DFT results

| Compound | Symmetry | Case | Theory | Result | measured |
|---|---|---|---|---|---|
| TiSnTeSSe2 | - | atomically thin sheet | rSCAN | computed smallest direct gap 0.317 eV | - |
| Rb5MnSi2 | P63/mmc | - | PBE | volume 44 Å³ per atom | - |
| double perovskite LiSr2ReO6 | Fm-3m | - | r2SCAN | lattice constant a 7.848 Å; density 6.382 g/cm³; mean distance to the nearest neighbour 2.069 Å | - |
| GaN | - | (0001) plane strained biaxially by -1% | PET-MAD-S 1.6+D3(BJ) (machine-learned potential) | volume 11 Å³ per atom | unstrained GaN (P63mc): volume 11.52 Å³/atom (diffraction) |
| ZnCl2 | R-3m | - | PBE+D3(BJ) | mean electron effective mass 0.37 electron masses | - |
| SnSi2 | I4/mmm | - | PET-OMAD-S (machine-learned potential) | energy relative to the Imm2 structure 194.0 meV/atom | - |
| PbSiP2 | R3m | (0001) plane strained biaxially by +0.8% | PBE+D3(BJ) | lattice constant a 3.764 Å; lattice constant c 25.23 Å; density 4.783 g/cm³; mean distance to the nearest neighbour 2.347 Å; shortest distance from P to its first shell of neighbours 2.193 Å; longest distance from P to its first shell of neighbours 2.359 Å | - |
| RuCo2Si6 | Immm | - | PBEsol | computed band gap 0.0 eV | - |
| Nb6InGa | Pm-3 | - | MACE-MPA-0 (machine-learned potential) | bulk modulus 116 GPa | - |
| A-La2O3 | - | (0001) plane strained biaxially by +3% | PBEsol | volume 16 Å³ per atom | unstrained La2O3 (Ia-3): volume 18.62 Å³/atom (diffraction) |
| GeSi2N4 | P21/m | +1% biaxial strain in the (001) plane | LDA | hole mass (harmonic mean over directions) 1.084 m_e; energy relative to the unstrained cell 2.820 meV/atom; mean in-plane stress, positive in tension 4.192 GPa | - |
| YRu2RhSi2 | Cmmm | under +3.38% shear between [100] and [001] | PBEsol | density of states within about 0.2 eV of the Fermi level 0.660 states/eV per atom; energy relative to the unstrained cell 6.588 meV/atom; shear stress 3.961 GPa | - |
| Co3InN | Pm-3m | - | PBEsol | density 9.310 g/cm³; mean distance to the nearest neighbour 2.053 Å; lattice constant a 3.792 Å; mean distance from the In site to its 12 nearest neighbours 2.681 Å | a = 3.854 Å (powder diffraction) |
| Pb4SnSe5 | I4/mmm | - | PBEsol | lattice constant a 4.292 Å; lattice constant c 30.39 Å; density 7.963 g/cm³; mean distance to the nearest neighbour 3.018 Å; shortest distance from Sn to its first shell of neighbours 2.983 Å; longest distance from Sn to its first shell of neighbours 3.035 Å | - |
| SiS2 | P63/mmc | - | PBE | density 1.302 g/cm³; mean distance to the nearest neighbour 2.121 Å; lattice constant a 6.933 Å; lattice constant c 11.30 Å; mean distance from the S site to its 2 nearest neighbours 2.122 Å | SiS2 (Ibam): density 2020 kg/m³ (298 K) |
| MoSSe | - | atomically thin sheet, under an in-plane biaxial strain of +1.5% | Stillinger-Weber (force field) | energy relative to the unstrained cell 5.285 meV/atom; mean in-plane stress, positive in tension 1.821 N/m | - |